Compound & Symmetry & System & Theory & Remark & Result & lab value \\
\hline
LiLaPtSn & F$\bar{4}$3m, no. 216 & Ni$_\text{Pt}$, substitution level 1/8 & DFT-PBEsol & - & computed widest gap near the Fermi level 0.661 eV; computed gap between filled and empty levels 0.661 eV & - \\
MoFeRhNi & I$\bar{4}$m2, no. 119 & - & DFT-PBEsol & - & bulk modulus 256 GPa & - \\
ordered ZnTe$_{0.5}$S$_{0.5}$ & P$\bar{4}$m2, no. 115 & - & PET-OMat-S+D3(BJ) (machine-learned potential) & - & energy of mixing from ZnS and ZnTe in the F-43m structure 58.92 meV/atom & - \\
Nb2O3 & R-3 & (0001) surface, 9.6 Å film & DFT-r2SCAN & - & ionization energy 4.91 eV & - \\
BaPt2Zn4 & - & (100) film, about 8 Å thick (on the ordered crystal's own axes), with Cd for the outermost Zn & DFT-r2SCAN & - & work function 3.76 eV & - \\
Co2Pt & Pnma & - & HSE03 & - & density of states within about 0.4 eV of the Fermi level 0.314 states/eV per atom & - \\
n = 2 Ruddlesden–Popper Sr$_{3}$Ti$_{2}$O$_{7}$ & - & - & ωB97X & - & computed widest gap near the Fermi level 8.582 eV; computed gap between filled and empty levels 8.582 eV & band gap = 3.44 eV (powder, 295 K, diffuse reflectance) \\
Sr$_{2}$Ag$_{6}$In & P$\bar{3}$m1, no. 164 & - & DFT-PBEsol & without LO-TO splitting & top optical phonon 160 cm-1 & - \\
Ag$_{3}$Cu$_{2}$Al & P3m1, no. 156 & neutral V$_\text{Cu}$ (site 1 of 2), 24-atom simulation cell & DFT-r2SCAN & - & density of states within about 0.4 eV of the Fermi level 0.272 states/eV per atom & - \\
Cd$_{6}$S$_{2}$SeTe$_{3}$ & Cm, no. 8 & - & DFT-r2SCAN & - & volume 30.6 Å³/atom & - \\
CuAg$_{4}$ & Immm, no. 71 & - & r2SCAN+rVV10 & - & density of states within about 0.4 eV of the Fermi level 0.262 states/eV per atom & - \\
ordered Ga$_{0.4}$Al$_{0.6}$As$_{0.6}$Sb$_{0.4}$ & I$\bar{4}$m2, no. 119 & - & PBE0 & - & computed band gap 2.06 eV & - \\
WZ gallium arsenide & - & Ru$_\text{Ga}$, substitution level 1/24 & DFT-r2SCAN & - & computed widest gap near the Fermi level 0.787 eV; computed gap between filled and empty levels 0.000 eV & undoped GaAs (phase not stated): band gap = 1.4 eV (cesiated surface) \\
LaRuSn$_{3}$ & I4mm, no. 107 & - & AM05 & - & density of states within about 0.4 eV of the Fermi level 0.453 states/eV per atom & - \\
indium monosulfide (InS) & Pnnm, no. 58 & Si$_\text{In}$, substitution level 1/16 & DFT-r2SCAN & - & computed widest gap near the Fermi level 1.296 eV; computed gap between filled and empty levels 0.000 eV & undoped InS (orthorhombic, Pnnm): band gap = 1.9 eV \\
AuAg$_{4}$In & C2/m, no. 12 & - & DFT-PBEsol & - & energy of formation -0.08 eV/atom & - \\
HfVO4 & C2/m & - & r2SCAN+rVV10 & - & computed band gap 0.96 eV & - \\
Ba$_{2}$IrBiN & P4/mmm, no. 123 & - & DFT-PBEsol & - & density of states within about 0.4 eV of the Fermi level 0.420 states/eV per atom & - \\
La$_{3}$Rh$_{9}$P$_{2}$ & P$\bar{3}$m1, no. 164 & neutral Rh$_\text{P}$, 28-atom simulation cell & DFT-r2SCAN & - & density of states within about 0.4 eV of the Fermi level 0.815 states/eV per atom & - \\
PdRhNi$_{2}$AsP & P4mm, no. 99 & - & PBEsol+DMFT & - & largest lasting moment of a d shell in the paramagnet 0.043 μB; largest instantaneous moment of a d shell 1.192 μB; mass enhancement of the quasiparticles 1.164 & - \\
CaTlSCl & R3m & - & DFT (LDA) & - & hole mass (harmonic mean over directions) 0.641 m_e & - \\
Rb2PdHg2Cl8 & C2/m & neutral Pd-on-Hg antisite, 26-atom cell, from the pure elements & DFT-HSE06 & - & defect formation energy 0.55 eV & - \\
ScAg$_{5}$O$_{9}$ & P1, no. 1 & distant dopant pair & DFT-PBEsol & - & interaction energy of the pair (negative for attraction) -0.154 eV & - \\
BiAlB$_{2}$O$_{6}$ & C2, no. 5 & S$_\text{O}$ (site 2 of 3), substitution level 1/24 & DFT-PBEsol & - & lattice constant a 7.198 Å; lattice constant b 6.002 Å; lattice constant c 6.992 Å; mean distance from the doped site to its nearest neighbour 1.819 Å; change in volume per atom 1.540 % & - \\
orthorhombic PtSi & Pnma & - & DFT-r2SCAN & - & volume 15.1 Å³/atom & volume = 14.95 Å³/atom (diffraction) \\
Fe$_{3}$Pt & R$\bar{3}$m, no. 166 & Ag$_\text{Pt}$, substitution level 1/8 & DFT-PBEsol & - & substitution energy 1.48 eV & - \\
CrB-type yttrium monosilicide & Cmcm, no. 63 & Pt$_\text{Y}$, dopant: Pt, 12.5% & v2-sregTM & - & density of states within about 0.4 eV of the Fermi level 0.509 states/eV per atom & - \\
BaAg2Zn2 & I4/mmm & Li substituting for Zn, 1 in 10 & DFT-HSE06 & - & density of states within about 0.4 eV of the Fermi level 0.426 states/eV per atom & - \\
Ir$_{3}$Zn & Imm2, no. 44 & (100) surface, film thickness 6.8 Å & MGGAC & - & density of states within about 0.2 eV of the Fermi level 1.060 states/eV per atom & - \\
SrCa3Ge2 & Pmc21 & (010) surface, 9.0 Å film & r2SCAN+D3(BJ)-ATM & - & electron affinity 2.10 eV & - \\
stannite-type Cu2HgSnTe4 & - & point defect Ca_Cu, 1 out of 8 & AM05 & doubtful: it includes the strain energy of another functional's geometry & substitution energy -2.23 eV & - \\
Ag$_{3}$Zn$_{3}$Al$_{2}$ & C2/m, no. 12 & - & MACE-MPA-0 (machine-learned potential) & without LO-TO splitting & top optical phonon 243 cm-1 & - \\